Calculations on NaBiS2 (sodium bismuth disulfide) in I4_1/amd with DFT (PBEsol) yield a volume of 22.9 Å³/atom.
Calculations on a sheet of Ge2MoCrTe6 (-1% biaxial strain in its plane) with DFT (PBE) yield an ionization energy of 4.93 eV.
With DFT (PBE), we obtain for TiO2 (titanium(IV) oxide) in P3_221 ((0001) plane strained biaxially by -1.6%) a lattice constant a of 5.664 Å, a lattice constant c of 6.455 Å, a density of 2.219 g/cm³, a mean distance to the nearest neighbour of 1.818 Å, a shortest distance from Ti to its first shell of neighbours of 1.818 Å and a longest distance from Ti to its first shell of neighbours of 1.818 Å. Measurements on unstrained TiO2 (rutile, P42/mnm) find a density of 4.1 g/cm³ (powder).
With DFT (PBEsol), we obtain for Ag2MgHgAs2S6 in P1 (+1.5% axial strain along [100] at fixed cross-section) an energy relative to the unstrained cell of 1.053 meV/atom and a uniaxial stress, positive in tension of 1.156 GPa.
Calculations on Re4S5SeTe2 in P3m1 with DFT-LDA (remark: doubtful: it includes the strain energy of another functional's geometry) yield an energy of formation of -0.25 eV/atom.
With DFT (r2SCAN), we obtain for ferroelectric lithium metaniobate (at 6 GPa) a hole mass (harmonic mean over directions) of 1.661 m_e.
With DFT (PBE), we obtain for NaLiVNbS6 in R3 a hole mass (harmonic mean over directions) of 0.866 m_e.
With DFT (PBEsol), we obtain for Ni4SiGe3 in Pm (+1% biaxial strain in the (100) plane) a longest distance from Ge to its first shell of neighbours of 2.809 Å and a strain normal to the (100) plane of -0.921 %.
Calculations on ordered Ga0.5Al0.5Sb in P3m1 ((11-20) plane strained biaxially by +2%) with r2SCAN+rVV10 yield a theoretical smallest direct gap of 0.307 eV.
With DFT (PBEsol), we obtain for BaAl2HfO6 in P2_1/m a volume of 13.7 Å³/atom.
Calculations on Ti3VC2N2 in R-3m (under uniaxial strain of -0.8% in the [0001] direction) with DFT (PBE) yield a mean transverse strain of 0.193 %.
Calculations on Ta3AlC2 in P6_3/mmc (+2% axial strain along [0001] at fixed cross-section) with rev-vdW-DF2 yield a density of states within about 0.4 eV of the Fermi level of 0.196 states/eV per atom.
With PBE+D3(BJ), we obtain for w-boron nitride ((0001) plane strained biaxially by +2%) a volume of 6.1 Å³/atom. In the lab, unstrained BN (F-43m) shows a volume of 5.91 Å³/atom (diffraction).
Calculations on TaSbO5 in P2/m with DFT (PBEsol) yield a lowest optical phonon at the zone centre (negative if imaginary) of -147.6 cm⁻¹ and a mean electronic relative permittivity of 5.423.
Calculations on Ti6AlSiC4 in P-6m2 with DFT (PBEsol) (remark: doubtful: the average over energy may be far from the value at the Fermi level itself, and can even change the other way) yield a density of states within about 0.4 eV of the Fermi level of 0.314 states/eV per atom.
With DFT (PBEsol), we obtain for W2Si3C5 in R3m (under uniaxial strain of +2% in the [0001] direction) a lattice constant a of 3.083 Å, a lattice constant c of 41.45 Å, a density of 7.478 g/cm³, a mean distance to the nearest neighbour of 1.933 Å, a shortest distance from C to its first shell of neighbours of 1.884 Å and a longest distance from C to its first shell of neighbours of 2.126 Å.